First-principles data

| crystal | symmetry | system | functional | remark | result | expt. |
|---|---|---|---|---|---|---|
| chalcopyrite CuGaSe2 | - | (110) slab, 17.7 Å thick layer | r²SCAN | doubtful: it includes the strain energy of another functional's geometry | γ_surf 0.43 J m-2 | - |
| VMnAlB2 | #38 | - | SevenNet-0 (machine-learned potential) | - | lowest q = 0 optical phonon frequency ν_opt (minus sign if imaginary) 142.6 cm⁻¹ | - |
| rock-salt BaS | Fm-3m | (110) surface, 6.8 Å film | PBEsol+D3(BJ) | - | electron affinity χ 2.32 eV | BaS (cubic, Fm-3m): electron affinity 0.84 eV (800 K) |
| B6P5As | #8 | Si at the P position (site 5 of 5), doped with 6.67% silicon | PBEsol | - | calculated maximum bandgap in the neighbourhood of the Fermi energy 0.917 eV; calculated energy separation between the highest filled and lowest empty states 0.000 eV | - |
| SbBr3 | #148 | freestanding sheet, number of layers: 2 | PBE0@PBE | - | calculated lowest direct bandgap 4.345 eV | - |
| Ag2GaAlO4 | #164 | (11-20) slab, 7.4 Å thick layer | PBE | - | mean nearest-neighbour (NN) spacing 1.938 Å; slab thickness between the outermost nuclei 6.257 Å; minimum interatomic distance 1.782 Å | - |
| zinc-blende InP | F-43m | - | r²SCAN+D4 | - | calculated maximum bandgap in the neighbourhood of the Fermi energy 1.039 eV; calculated energy separation between the highest filled and lowest empty states 1.039 eV | band gap 1.34 eV (298 K) |
| MoSiC2 | #160 | neutral O in an interstitial position, 28-atom cell, μi = μi(pure element) | PBEsol | doubtful: it includes the strain energy of another functional's geometry | ΔEf -0.58 eV | - |
| NaH | Fm-3m | (110) surface, 5.1 Å film | revPBE | - | γ_surf 0.41 J m-2 | - |
| clinocervantite (SbO2) | - | (001) slab, 3.9 Å thick layer | PBEsol | - | vacuum work function 6.07 eV | - |
| wurtzite BeO | - | neutral F in an interstitial position, 36-atom simulation cell | PBEsol | - | cell spin magnetic moment 1 μB; largest on-site spin moment 0.440 μB | - |
| LaEuP2O8 | #119 | - | PBEsol | - | mean atomic volume 13.1 Å³ per atom | - |
| Pt3PdSi2 | C222 | neutral Pt vacancy (site 3 of 3), 24-atom cell, from the pure elements | PBE | - | ΔEf 1.94 eV | - |
| HfMoN2 | #187 | - | LDA | - | cell length a 2.953 Å; lattice parameter c 5.446 Å; mass per unit volume 12.22 g/cm3; mean nearest-neighbour (NN) spacing 2.165 Å; average distance between Mo and its 6 nearest neighbours 2.147 Å | - |
| Ni3S4 | #141 | Ga at the Ni position (6-fold site), sublattice concentration 1/12 | revPBE | - | N(E) within ~0.4 eV of EF 0.558 states/eV per atom | - |
| orthorhombic AgF2 | - | - | PBE+D3(BJ) | - | mean atomic volume 14.4 Å³ per atom | volume 13.59 Å³/atom (diffraction) |